Calculated properties

Formula	Space group	Theory	Result	measured
Ba3SiO	Pnma	r2SCAN meta-GGA	calculated band gap 0.50 eV	band gap = 0.62 eV (orthorhombic inverse perovskite, ceramic, 300 K, diffuse reflectance)
barium zirconium nitride (Ba4ZrN4)	P-1	r2SCAN meta-GGA	energy of the cheapest swap of two unlike atoms 1.68 eV	-